DFT results

monoclinic AgSn₂Se₃ in C2/m, #12, (111) slab
functional: r²SCAN+rVV10
work function Φ: 4.7 eV

monoclinic Y₂GeO₅ in C2/c, #15, (100) slab
functional: HSE06, as a correction to r²SCAN
remark: about 0.7 eV more on a face of like energy
depth of the HSE06 conduction band minimum below the vacuum level: 1.31 eV
ionisation energy calculated with HSE06: 7.10 eV

tetragonal Sc₅Si₄ in P4₁2₁2, #92
functional: r2SCAN meta-GGA
total magnetic moment per atom: 0.0 μB per atom

Ca2Ir2Zn in Immm, (001) surface
functional: r2SCAN meta-GGA
surface formation energy: 0.9 J/m2

orthorhombic NaMgGa₄ in Immm, #71
functional: r2SCAN meta-GGA
formation energy per atom: -0.2 eV/atom

NbPd4Pt4 in I4/mmm
functional: r2SCAN meta-GGA
compression modulus: 228 GPa

orthorhombic VAs in Cmcm, #63, (011) slab, slab: large
functional: RPBE
DFT-RPBE adsorption energy E_ads of O: -1.43 eV

monoclinic ZnTiNb₂O₈ in C2/c, #15
functional: r²SCAN+rVV10
cell volume per atom: 11 Å³ per atom

tetragonal PrMnO₄ in I4₁/amd, #141
functional: r²SCAN+rVV10
remark: 4f moments left out
total magnetic moment per atom: 0.0 μB per atom

half-Heusler CaAuBi, (110) slab
functional: r²SCAN+rVV10
surface formation energy: 0.8 J/m2

tetragonal La₂MgSb₂ in I4/mmm, #139
functional: r2SCAN meta-GGA
shear modulus of elasticity: 31 GPa
modulus of elasticity: 77 GPa

tetragonal BaCo₂Ge₂ in I4/mmm, #139
functional: r2SCAN meta-GGA
largest local moment: 1.32 μ_B
magnetisation μ_0M: 0.00 T
magnitude of the spin polarization at the Fermi level: 0.00 %
energetic preference for ferromagnetism over the lowest-lying alternative ordering: -31 meV per magnetic atom

hexagonal Nb₂PtAl₃ in P6₃/mmc, #194, (213̄0) slab
functional: r2SCAN meta-GGA
work function Φ: 4.1 eV

triclinic Li₃AuNb₈O₂₂ in P1, #1, (011) slab
functional: r2SCAN meta-GGA
surface formation energy: 0.7 J/m2

rhombohedral CdAlSbS in R3m, #160, (112̄0) slab
functional: the study of adsorption in HSE06 (starting from r²SCAN+rVV10's structures)
adsorption energy E_ads of CO calculated with the HSE06 hybrid functional: -0.43 eV

K2CuCl5 in Pnma
functional: r²SCAN+rVV10
largest local moment: 0.68 μ_B
magnetisation μ_0M: 0.00 T
energetic preference for ferromagnetism over the lowest-lying alternative ordering: -106 meV per magnetic atom

tetragonal VGa in P4/mmm, #123
functional: r2SCAN meta-GGA
shear modulus of elasticity: 68 GPa
modulus of elasticity: 172 GPa

rhombohedral Fe₆Ga in R3̄m, #166, (112̄0) slab, slab: large
functional: RPBE
DFT-RPBE adsorption energy E_ads of O: -0.694 eV

AgCuMgSnTe4 in I-4
functional: HSE06 hybrid DFT
computed lowest direct bandgap: 0.87 eV
computed energy gap including spin-orbit interaction: 0.64 eV

tetragonal In₂GeSe in I4̄2d, #122
functional: r2SCAN meta-GGA
total magnetic moment per atom: 0.0 μB per atom

NiIn31S32 in Cm
functional: r2SCAN meta-GGA
computed energy gap: 0.5 eV

tetragonal ZnGaAlTe₄ in I4̄, #82
functional: TASK
computed energy gap: 2.0 eV

orthorhombic CsTmCdTe₃ in Cmcm, #63, neutral vacant tellurium site, Te-rich conditions
functional: r²SCAN+rVV10
energy of formation: 2.3 eV

triclinic Y₂SiO₄(CO₃) in P1̄, #2
functional: G0W0 with the Bethe-Salpeter equation (from r²SCAN)
computed G0W0+BSE optical gap: 6.03 eV
lowest zero-momentum exciton energy E_X (G0W0/BSE): 6.03 eV
computed binding energy of the exciton associated with the optical gap: 2.11 eV

orthorhombic MgAl₂S₄ in Pnma, #62
functional: HSE06 hybrid DFT
computed lowest direct bandgap: 4.05 eV
experiment: band gap 4.14 eV (single crystal, 300 K, optical energy gap)

orthorhombic ordered Hf₀.₅Zr₀.₅O₂ in Cmmm, #65
functional: evGW0 from r²SCAN
smallest direct gap from eigenvalue self-consistent GW0: 6.11 eV

monoclinic Ag₂MgGeO₄ in Pc, #7, (010) slab
functional: r²SCAN+rVV10
ionization potential (semilocal DFT): 5.67 eV
EA (semi-local DFT): 4.70 eV

Nb2MoO8 in P1, Rh on Nb's site
functional: the study of a defect (r²SCAN, along one configuration coordinate)
full width at half-maximum (FWHM) of the defect-related PL band at 300 K: 0.59 eV
Huang-Rhys factor of the defect: 10.1

orthorhombic Ti₂Rh₅Al in Pbam, #55, isolated Sb solute atom
functional: r2SCAN meta-GGA
E_sol(Sb): -1.35 eV
heat of solution of antimony at its solubility limit: -0.06 eV
misfit volume of Sb: 6.8 Å3

In3Se4 in R-3m, (0001) surface
functional: r²SCAN+rVV10
work function Φ: 4.2 eV

trigonal Na₂CdS₂ in P3m1, #156, gap: HSE06, wavelength: 589, thickness: 500
functional: r²SCAN with independent particles and HSE06's gap, at long wavelengths
long-wavelength refractive index (IPA): 2.15
independent-particle birefringence Δn in the long-wavelength limit: 0.035

orthorhombic C₂S₂F₄ in Pbca, #61, antimony replacing sulfur
functional: the study of a defect (r²SCAN+rVV10, along one configuration coordinate)
remark: relaxed again to a volume 10% smaller than its try's
full width at half-maximum (FWHM) of the defect-related PL band at 300 K: 0.41 eV
Huang-Rhys factor of the defect: 6.8